Calculations on ZrO2 (P42/nmc) (+1.5% shear strain between [100] and [001]) with rigid-ion Morse (force field) (remark: doubtful) yield a strain energy per atom of 0.862 meV/atom and a shearing stress (τ) of 1.659 GPa.
With MACE-MPA-0 (machine-learned potential), we obtain for Ti5WC3 (P3m1) (remark: without LO-TO splitting) a highest-frequency Γ mode without LO–TO splitting of 573 1/cm.
With LDA, we obtain for MgAgAs-type ErPtSb a DOS within ~0.2 eV of E$_F$ of 5.141 states/eV per atom, a mean carrier speed at the Fermi energy of 0.358 10⁵ m/s, a spin polarization around the Fermi energy of -96.00 % and a highest spin moment of any atom of 2.723 μB.
With rVV10, we obtain for TiS$_2$ (titanium disulphide) (#186) (+0.8% biaxial strain in the (0001) plane) a min. optical phonon freq. at Γ (imag. as negative) of 24.51 1/cm.
With LDA, we obtain for La$_2$SeSHF (#156) (1 + 1 superlattice) a hole effective mass m$_h$* harmonically averaged over directions of 1.168 mₑ.
With WC, we obtain for ordered Sn$_{0.5}$Ge$_{0.5}$ (#216) (at 1 GPa) a volume per atom of 28 Å3/atom.
Calculations on copper tin sulfide (Cu$_3$Sn$_2$S$_2$) (#166) with PET-OMat-S (machine-learned potential) yield a formation energy of -0.1 eV atom⁻¹.
Calculations on ordered Lu$_2$CS$_{0.5}$Se$_{0.5}$ (#187) with PBEsol (remark: without LO-TO splitting) yield a highest-frequency Γ mode without LO–TO splitting of 541 1/cm.
Calculations on half-Heusler TiCoAs (F-43m) (at 4 GPa) with HSE06 yield a calculated band gap E$_g$ of 1.8 eV.
Calculations on ordered Cd$_{0.25}$Zn$_{0.75}$S$_{0.25}$Te$_{0.75}$ (#160) with r2SCAN+D3(BJ)-ATM yield a static relative permittivity of 10.
Calculations on SiGe4C (P3m1) with PBEsol yield a single-crystal elastic constant C33 of 206.1 GPa, a single-crystal elastic constant C44 of 52.74 GPa, a polycrystalline Poisson's ratio ν (Hill average) of 0.242, an empirical Vickers hardness estimate of 8.237 GPa, a polycrystalline longitudinal elastic wave velocity v$_l$ of 5.716 km s⁻¹ and a speed of sound (shear waves, polycrystal) of 3.334 km s⁻¹.
With HISS+SOC, we obtain for Ir2ZnSi (P4/mmm) (remark: doubtful) a mean carrier speed at the Fermi energy of 6.480 10⁵ m/s.
With MS-B86bl, we obtain for ordered TiGa$_{0.5}$Al$_{0.5}$ (#225) a formation energy of -0.3 eV atom⁻¹.
With HSE06, we obtain for iridium nickel silicide (Ir$_2$NiSi$_6$) (#164) a volume per atom of 14 Å3/atom.
With PBEsol, we obtain for the Nb-Au compound Nb$_3$Au (#123) a volume per atom of 17 Å3/atom. In experiments on Nb3Au (Pm-3n), the volume is 17.73 Å³/atom (diffraction).
With r2SCAN+SOC, we obtain for lanthanum platinum copper silicide (LaPt$_2$CuSi$_2$) (#164) a volume per atom of 18 Å3/atom.
With MACE-MPA-0 (machine-learned potential), we obtain for Be2Mg2Se3Te (R3m) (-1% uniaxial strain along [1-100]) a strain energy per atom of 0.409 meV/atom and a stress along the uniaxial loading direction (positive for tension) of -0.560 GPa.
With HSE06, we obtain for lithium iridium telluride (LiIrTe$_2$) (#194) a calculated smallest valence-to-conduction band gap at the same k-point of 1.292 eV.
With HSE06, we obtain for silver antimonide (Ag$_3$Sb) (#59) (+0.75% biaxial strain in the (010) plane) a calculated band gap E$_g$ of 0.0 eV. Experiment gives unstrained Ag3Sb (phase not stated) a band gap of 0 eV (metallic, no gap).
With r²SCAN, we obtain for SrCo2Pb2 (I4/mmm) a min. optical phonon freq. at Γ (imag. as negative) of 56.13 1/cm.
Calculations on B33 NiTi (#63) with r2SCAN+rVV10 yield a volume per atom of 13 Å3/atom. As measured, NiTi (P21/m) has a volume of 13.69 Å³/atom (diffraction).
Calculations on MgCdSi2As4 (I-4) with PBE0-1/3 yield a calculated smallest valence-to-conduction band gap at the same k-point of 2.966 eV.
With PBEsol, we obtain for the Sc-Zn-Al compound ScZn$_4$Al (#216) (remark: without LO-TO splitting) a highest-frequency Γ mode without LO–TO splitting of 285 1/cm.
With SevenNet-l3i5 (machine-learned potential), we obtain for palladium silver nitride (PdAg$_3$N) (#221) a polycrystalline longitudinal elastic wave velocity v$_l$ of 4.616 km s⁻¹, a speed of sound (shear waves, polycrystal) of 2.082 km s⁻¹ and a θ$_D$ from the mean sound velocity of 279.7 K.
Calculations on titanium tin sulfide (TiSnS$_4$) (#17) with r²SCAN yield a calculated smallest valence-to-conduction band gap at the same k-point of 1.965 eV.
Calculations on Sr2RuZnO6 (I4/m) with r²SCAN (remark: without LO-TO splitting) yield a highest-frequency Γ mode without LO–TO splitting of 749 1/cm.
With HSE06, we obtain for Ti$_3$NbC$_2$N$_2$ (#99) (remark: doubtful: it includes the strain energy of another functional's geometry) a formation energy of -1.3 eV atom⁻¹.
With r²SCAN, we obtain for calcium magnesium indium nitride (CaMg$_2$In$_2$N$_4$) (#8) (remark: doubtful) a hole effective mass m$_h$* harmonically averaged over directions of 0.652 mₑ.
With PBEsol0, we obtain for ordered In$_{0.25}$Ga$_{0.75}$P (#215) (on the lattice of InGa3As4) a calculated band gap E$_g$ of 2.1 eV.
Calculations on Hf$_2$TeSe$_4$S$_2$ (#5) with r2SCAN+rVV10 yield a min. optical phonon freq. at Γ (imag. as negative) of 48.00 1/cm.
With r²SCAN, we obtain for indium bismuth oxide (InBiO$_4$) (#65) (-0.75% biaxial strain in the (001) plane) a strain energy per atom of 1.101 meV/atom and an average in-plane stress (tensile positive) of -1.773 GPa.
With Stillinger-Weber (force field), we obtain for ordered CdS$_{0.8}$Se$_{0.2}$ (#8) (+3% uniaxial strain along [010]) a strain energy per atom of 6.770 meV/atom and a stress along the uniaxial loading direction (positive for tension) of 2.809 GPa.